DFT results

[HSEsol] PbCu16Be7Ge8Te32 (space group P-4): formation energy = -0.24 eV per atom
[r²SCAN+rVV10] ZnLa2BaSe5 (space group I4/mcm, No. 140): magnetic moment = 0.00 μB per atom
[r²SCAN+rVV10] Al7As4PS3 (space group Pmc2_1, No. 26), (010) slab: ionization energy = 6.17 eV
[r²SCAN] Cr2Ti (space group Fd-3m, No. 227): volume = 13.2 Å³ per atom; vs experiment: Cr2Ti (P63/mmc): volume = 14.05 Å³/atom (diffraction)
[r²SCAN] Be2ZnHgTe4 (space group I-4, No. 82): magnetic moment = 0.00 μB per atom
[r²SCAN+U] VCuO4 (space group Imma, No. 74), element: O: energy of a vacancy of O in a face = 0.29 eV
[r²SCAN] Al3La2SrO9 (space group P4/mmm, No. 123): density = 6.00 g/cm³, energy above competing phases = 27 meV/atom, cohesive energy = 6.43 eV/atom, states at Fermi level = 0.36 per eV per atom
[r²SCAN] Ga4Pd5Ca2 (space group Fmmm, No. 69): shear modulus = 35 GPa, Young's modulus = 95 GPa
[r²SCAN] BeBa4O5 (space group P2_1, No. 4): bulk modulus = 50 GPa
[r²SCAN] MnFeCo2 (space group P4/mmm): formation energy = -0.20 eV per atom
[the study of a defect (r²SCAN+rVV10, against HSE06's band edges)] Al5Ag3S9 (space group Cc, No. 9), substitutional P impurity at the S site (P_S): defect's formation energy in mid-gap, under the growth that favours it = 0.07 eV
[r²SCAN-L] ScAl(BO3)2 (space group R-3), element: O: change of ¹⁷O's mean shielding with volume = -1.13 ppm per %, largest span of ¹⁷O's shielding = 193 ppm
[r²SCAN+rVV10] Al2Tl2Hf5Sc2C4 (space group P-3m1, No. 164): magnetic moment = 0.00 μB per atom
[r²SCAN+rVV10] TiCd14Te16 (space group P-42_1m, No. 113): density = 5.67 g/cm³, energy above competing phases = 37 meV/atom, cohesive energy = 2.56 eV/atom
[r²SCAN] Dy2O3 (space group Pbcn), (100) surface: surface energy = 1.26 J/m²
[r²SCAN] AlAu6Li5 (space group P2/m, No. 10): computed band gap = 0.00 eV